Simulation summary

| formula | space group | system | theory | remark | maximum zone-center phonon frequency (no LO-TO splitting) [1/cm] | measured |
|---|---|---|---|---|---|---|
| Sc4Au3In | R-3m, No. 166 | (10-10) biaxial strain, ε = +2% | DFT (r2SCAN) | without LO-TO splitting | 222 | - |
| SiO2 | Ibam, No. 72 | - | DFT (r2SCAN) | without LO-TO splitting | 1230 | SiO2 (P42/mnm): highest zone-centre phonon = 966.2 cm⁻¹ (Raman) |